Computed values

## TaNbO$_5$ (P2/m), +0.5% (100) biaxial strain
DFT-PBEsol results
computed lowest direct bandgap: 1.770 eV

## Cd$_2$HgF$_6$ (P-3m1)
LDA (VWN) results
effective mass of electrons: 0.36 mₑ

## SnGeSi$_4$N$_8$ (Pm)
MACE-MPA-0 (machine-learned potential) results
incompressibility: 183 GPa

## Zn4VN4 (P-43m)
DFT-PBEsol results
average DOS within approximately ±0.2 eV of the Fermi level: 0.371 states/eV per atom
spin polarization near E$_F$: 69.55 %
highest spin magnetic moment among all atomic sites: 0.845 μ_B

## ZrS$_2$ (Pca2$_1$)
PET-MAD-S 1.6 (machine-learned potential) results
formation energy per atom: -1.7 eV atom⁻¹
observed: ZrS2 (P-3m1): formation enthalpy -573 kJ/mol (powder, assessed value from the OECD NEA thermochemical review)

## spinel Sn3N4 (Fd-3m)
DFT (LDA) results
V/N: 13 Å3/atom

## hexagonal GaN
RPBE results
remark: without LO-TO splitting
highest Γ-point phonon frequency: 639 1/cm
observed: highest zone-centre phonon 692 cm⁻¹ (300 K, inelastic x-ray scattering)

## TiTaO4 (P-4m2), at 4.5 GPa
TPSS results
average DOS within approximately ±0.2 eV of the Fermi level: 0.613 states/eV per atom
spin polarization near E$_F$: 78.23 %
highest spin magnetic moment among all atomic sites: 0.705 μ_B